DFT results

Task: estimate the r2SCAN+SOC result for V_Sr^{×} in Hf2 N3 Sr1 (Immm) (30-atom cell).
Answer: density of states within about 0.4 eV of the Fermi energy 0.222 states/eV per atom

Q: What does HSE06 hybrid DFT give for V_Zn^{×} (site 2 of 2) in Be1 Hg3 Te6 Zn2 (Cm) (36-atom cell)?
A: The calculated energy gap between occupied and unoccupied states is 0.000 eV.

Task: estimate the HSE06 hybrid DFT result for Mo4S2TeSe5 (Pm) (remark: doubtful: it includes the strain energy of another functional's geometry).
Answer: formation enthalpy -0.7 eV atom⁻¹

Q: What does HSE06 hybrid DFT give for Sb_W in Mo2 Se2 Te4 W1 (P-6m2) (1 in 4)?
A: The calculated energy gap between occupied and unoccupied states is 0.000 eV.

Q: What does HSE06 hybrid DFT give for a B2 Hf1 Ni2(100) slab (I4/mmm) (10.2 Å film)?
A: The calculated VBM–CBM gap is 0.0 eV.

Q: What does rMS-RPBEl give for Ti_Ta (12-fold site) in B2 Ta3 (P4/mbm) (1 in 18) (remark: doubtful: it includes the strain energy of another functional's geometry)?
A: The substitutional energy is -0.1 eV.

Q: What does PET-MAD-S 1.6 (machine-learned potential) give for Ag2 As1 Sb1 Sr1 (P4/nmm)?
A: The C11 is 78.60 GPa, the C12 is 48.54 GPa, the C13 is 55.70 GPa, the C33 is 82.58 GPa and the C44 is -7.21 GPa.

Task: estimate the DFT (PBEsol) result for Ca4 Mo1 O16 Se1 W2 (P2).
Answer: hole effective mass mh* harmonically averaged over directions 2.396 m₀ and ΔE_mix vs. P2/c Ca2MoWO8 and P2/c Ca2WSeO8 -1.006 meV/atom

Q: What does r2SCAN+rVV10 give for angelellite (Fe4As2O11) (remark: not the ground state)?
A: The highest spin magnetic moment among all atomic sites is 4.044 Bohr magnetons.
When it is measured, the ordered moment is 4.37 μB (for Fe, neutron powder diffraction).

Q: What does WC give for Fe1 P2 Rh1 Sr1 (I-4m2)?
A: The density of states within about 0.4 eV of the Fermi energy is 0.469 states/eV per atom.

Task: estimate the optB88-vdW result for a 2D slab of Hf2 Pt1 S3 Se3 (Cm) (2 layers).
Answer: hole effective mass mh* harmonically averaged over directions 0.269 m₀

Q: What does r2SCAN meta-GGA give for fluorite-type PtAl2 (Fm-3m)?
A: The unit-cell parameter a is 5.904 Å, the ρ is 8.037 g/cm³, the mean nearest-neighbour distance is 2.557 Å and the shortest interatomic contact is 2.557 Å.
Measurements on it find a = 5.922 Å (cubic) and a density of 7.963 g/cm³ (X-ray).